Q: What does HSE06 hybrid DFT give for HgC₄N₂H₄Br₂ in C2/m (remark: doubtful: this method may have relaxed the cell to another structure than the given one)?
A: The computed VBM–CBM gap is 4.05 eV.

Q: What does HISS give for Mo₄W₂Nb₃ in P3̄m1?
A: The computed VBM–CBM gap is 0.00 eV.

Task: estimate the rVV10 result for a two-dimensional structure of RuMnSe₂ in P4̄m2 (2 monolayers).
Answer: computed VBM–CBM gap 0.00 eV

Task: estimate the HSEsol result for Ni₂Pt₂W(100) surface in C2/m (film 9.0 angstroms in thickness).
Answer: computed VBM–CBM gap 0.00 eV

Task: estimate the HSE06 hybrid DFT result for the (100) surface of LaRhGa in P4/nmm (6.4 Å film).
Answer: computed VBM–CBM gap 0.00 eV

Task: estimate the HSE06 hybrid DFT result for Ni2CuAl4 in I4/mmm.
Answer: computed VBM–CBM gap 0.00 eV

Q: What does MS1 give for a thin (110)-oriented layer of TlSr (thickness ~8 Å, Mg replacing the outermost Sr atoms)?
A: The computed VBM–CBM gap is 0.00 eV.

Task: estimate the GW (G₀W₀@r2SCAN) result for a two-dimensional structure of CdCl2-type cobalt chloride in R3̄m (2 monolayers).
Answer: computed VBM–CBM gap 4.51 eV
In experiments on CoCl2 (R-3m), the band gap is 3.9 eV (film, 1 layer, scanning tunnelling spectroscopy at low temperature).

Task: estimate the HSE06 hybrid DFT result for CsI₄(001) surface in P2₁/c (film 5.1 angstroms in thickness).
Answer: computed VBM–CBM gap 2.87 eV

Q: What does HISS give for HfAsP(100) surface in P4/nmm (film 7.2 angstroms in thickness)?
A: The computed VBM–CBM gap is 0.00 eV.

Q: What does r2SCAN+rVV10 give for NiGaSi2O6 in R3?
A: The computed VBM–CBM gap is 0.00 eV.

Q: What does HSE06 hybrid DFT give for Ca₅S₄Se(010) surface in C2/m (film 4.0 angstroms in thickness)?
A: The computed VBM–CBM gap is 3.60 eV.

Task: estimate the HSE06 hybrid DFT result for ZnCd₄Se₂Te₃(112̄0) surface in R3m (film 8.8 angstroms in thickness).
Answer: computed VBM–CBM gap 2.22 eV

Task: estimate the HSE06 hybrid DFT result for AuNb₄ in C2/m.
Answer: computed VBM–CBM gap 0.00 eV

Task: estimate the r2SCAN meta-GGA result for TaVFe in Imma.
Answer: computed VBM–CBM gap 0.00 eV

Task: estimate the GGA-PBEsol result for InAu₂Mg₄ in R3̄m.
Answer: computed VBM–CBM gap 0.00 eV

Q: What does HISS give for Co₃Ti₂Ge(101̄0) surface in P6₃/mmc (film 12.5 angstroms in thickness)?
A: The computed VBM–CBM gap is 0.00 eV.

Q: What does DFT-LDA give for Cu5NiSb2 in I4/mmm?
A: The computed VBM–CBM gap is 0.00 eV.

Task: estimate the HSEsol result for AlTe (aluminum monotelluride) in Fm3̄m.
Answer: computed VBM–CBM gap 0.00 eV

Task: estimate the HSE06 hybrid DFT result for SnGe2SeTe2 in Cm.
Answer: computed VBM–CBM gap 0.45 eV

Task: estimate the r2SCAN meta-GGA result for TaMg₂N₃ in C2/m.
Answer: computed VBM–CBM gap 1.54 eV

Q: What does HSE06 hybrid DFT give for LaTeO₄F in C2/m?
A: The computed VBM–CBM gap is 5.14 eV.

Q: What does EV93 give for Ba2MgZnGe2 in C2/m?
A: The computed VBM–CBM gap is 0.00 eV.

Q: What does r2SCAN meta-GGA give for RuTa₁₁(001) surface in Immm (film 13.7 angstroms in thickness)?
A: The computed VBM–CBM gap is 0.00 eV.